PBEsol+D3(BJ) gives H5NCl2 (Imm2) a calculated smallest valence-to-conduction band gap at the same k-point of 6.072 eV. hybrid DFT (HSE06) predicts that orthorhombic calcium indium oxide (Cmcm, no. 63) (lattice parameters set to CaSc2O4 values) has a calculated E_gap of 3.61 eV. As measured, unstrained CaIn2O4 (orthorhombic, Pnma) has a band gap of 3.88 eV (powder, diffuse reflectance). DFT (r2SCAN) gives monoclinic La2Ag2O5 (C2/m, no. 12) a unit cell dimension a of 13.18 Å, a lattice constant b of 4.251 Å, a unit-cell edge length c of 5.228 Å, a ρ of 6.960 g/cc, an average nearest-neighbour interatomic distance of 2.158 Å and an interaxial angle β in the conventional cell of 110.8 degrees. SCAN gives orthorhombic TiAgB (Cmcm, no. 63) (biaxially strained by -2.4% in the (100) plane) a density of electronic states g(E) within roughly 0.2 eV on either side of the Fermi level of 0.341 states/eV per atom. DFT (r2SCAN) gives Fe2NiTe3 (R-3c) a formation energy of 0.18 eV atom⁻¹. DFT (r2SCAN) gives hexagonal Y2In (P63/mmc, no. 194) a unit cell dimension a of 5.392 Å, a unit-cell edge length c of 6.776 Å, a ρ of 5.697 g/cc, an average nearest-neighbour interatomic distance of 3.205 Å, a min. Y–1NN distance of 3.113 Å and a distance from yttrium to the furthest atom in its first coordination sphere of 3.544 Å. In experiments on Y2In (P63/mmc), a = 5.37, c = 6.79 Å (diffraction). DFT (r2SCAN) gives monoclinic LaSi4Ge (Cm, no. 8) a density of electronic states g(E) within roughly 0.4 eV on either side of the Fermi level of 0.419 states/eV per atom, a highest Γ-point phonon frequency of the simulation cell of 401.9 cm-1 and a ΔE_mix vs. Immm LaGe5 and Immm LaSi5 of 16.84 meV per atom. PET-OMat-S (machine-learned potential) predicts that trigonal MgZnO2 (P3m1, no. 156) (biaxially strained by -1% in the (0001) plane) has an E_strained − E_unstrained of 1.510 meV per atom and an average in-plane stress (σxx + σyy)/2 (tensile > 0) of -1.998 GPa. optB88-vdW predicts that orthorhombic ZrSnO4 (Cmmm, no. 65) (remark: without LO-TO splitting) has a highest phonon wavenumber at q = 0 (without LO–TO splitting) of 741 cm-1. OFR2 predicts that orthorhombic Mg2CdZnSe4 (Amm2, no. 38) has an average volume per atom of 25.4 A^3/atom. hybrid DFT (HSE06) gives MgPb2SSe2 (Cmc21) (on the lattice of MgHg2SSe2) a calculated E_gap of 0.58 eV. rev-vdW-DF2 predicts that trigonal CaMn2As2 (P-3m1, no. 164) (remark: not the ground state) has a density of electronic states g(E) within roughly 0.2 eV on either side of the Fermi level of 1.083 states/eV per atom, a degree of spin polarisation around EF of -29.25 % and a highest spin moment of any atom of 3.917 μB. TM gives monoclinic Rb2HfF4Cl2 (C2/m, no. 12) (remark: doubtful) a directionally averaged hole effective mass (harmonic mean) of 3.620 m_0. r²SCAN+D3(BJ)-ATM predicts that Ru4Zn2GaGe (P4/mmm) has a density of electronic states g(E) within roughly 0.2 eV on either side of the Fermi level of 1.025 states/eV per atom. DFT (r2SCAN) gives monoclinic GdSbO4 (P2/c, no. 13) a lowest zone-center optical phonon frequency (negative if imaginary) of 101.8 cm-1. DFT-PBEsol predicts that Zr5Co (P4/mmm) (remark: without LO-TO splitting) has a highest phonon wavenumber at q = 0 (without LO–TO splitting) of 208 cm-1. MACE-MPA-0 (machine-learned potential) predicts that orthorhombic SrNiGeZn2 (Cmcm, no. 63) has a K0 of 58 GPa. hybrid DFT (HSE06) predicts that rhombohedral YAl3O6 (R3, no. 146) (+1.5% uniaxial strain parallel to [0001]) has a calculated smallest valence-to-conduction band gap at the same k-point of 7.030 eV, an E_strained − E_unstrained of 1.948 meV per atom and a tension-positive uniaxial stress of 4.361 GPa. DFT-PBEsol predicts that trigonal SrCa2Sb2 (P-3m1, no. 164) has a formation energy of -1.04 eV atom⁻¹. hybrid DFT (HSE06) predicts that tetragonal Zr2PdZn3In2 (P-4m2, no. 115) (remark: doubtful: it includes the strain energy of another functional's geometry) has a formation energy of -0.31 eV atom⁻¹. r²SCAN+SOC gives tetragonal ZnBe4SSe4 (I-4m2, no. 119) a calculated E_gap of 2.79 eV. DFT-PBEsol gives Bi2GaO4F (C2/m) a K0 of 102 GPa. hybrid DFT (HSE06) predicts that rhombohedral SrClBr (R-3m, no. 166) (biaxially strained by -0.5% in the (11-20) plane) has a calculated E_gap of 5.87 eV. rVV10 gives monoclinic C2F6S (P21/m, no. 11) (at p = 1 GPa) a lowest zone-center optical phonon frequency (negative if imaginary) of -27.59 cm-1.